Formula & Space group & System & lab value & Theory & Remark & Result \\
\hline
cubic LaBe13 & Fm-3c & - & - & r2SCAN meta-GGA & - & volume 10.1 Å³/atom \\
tetragonal praseodymium vanadate (PrVO4) & I4_1/amd & - & band gap = 3.06 eV (optical absorption) & HSE06 hybrid DFT & 4f levels left out & calculated least direct gap 4.53 eV \\
CeV2O5 & Pbam & (201) surface & - & r2SCAN meta-GGA & - & work function 3.51 eV \\
orthorhombic InAsSe & Pbam & - & - & r2SCAN+rVV10 & - & bulk modulus 24 GPa \\
monoclinic Ag2HgGeTe2Se2 & C2 & - & - & r2SCAN+rVV10 with the gap of HSE06, with independent particles & - & film's extinction coefficient k at 248 nm 1.67; film's refractive index n at 248 nm 2.33 \\
tetragonal MgHg2CdSe4 & I-42m & - & - & r2SCAN+rVV10 & - & net magnetic moment 0.00 μB/atom \\
tetragonal BaAgO2 & P4/mmm & - & - & r2SCAN meta-GGA & - & shear modulus 51 GPa; Young's modulus 129 GPa \\
Mn3Co4Si & I4/mmm & - & - & r2SCAN meta-GGA & - & largest atomic moment 3.13 μB; magnetisation 1.70 T; size of the spin polarisation at Fermi level 100 %; lead of parallel spins over the best other order 107 meV per magnetic atom \\
ZnInON & Pca21 & - & - & HSE06 with spin-orbit coupling where it matters, averaged at 300 K, over all directions & - & mean hole mass in HSE06 2.07 mₑ \\
Ba3Sc2O7 & I4/mmm & - & - & r2SCAN meta-GGA & - & formation energy -3.02 eV/atom \\
hexagonal Y3CuSnSe7 & P6_3 & - & - & r2SCAN+rVV10 & - & volume 24.0 Å³/atom \\
SrCa3O4 & Cmmm & temperature: 300, grain: 20 & - & HSE06 hybrid DFT & - & lattice thermal conductivity in its best direction at 300 K by the Boltzmann equation in HSE06 10.12 W/(m K); mean lattice thermal conductivity with one isotope of each element at 300 K by the Boltzmann equation in HSE06 9.21 W/(m K); share of the heat-carrying phonons' scattering that is by four-phonon collisions at 300 K by the Boltzmann equation in HSE06 8.8 %; free path beyond which half of the heat is carried at 300 K by the Boltzmann equation in HSE06 44.7 nm; lattice thermal conductivity along a at 300 K by the Boltzmann equation in HSE06 8.21 W/(m K); lattice thermal conductivity along b at 300 K by the Boltzmann equation in HSE06 9.11 W/(m K) \\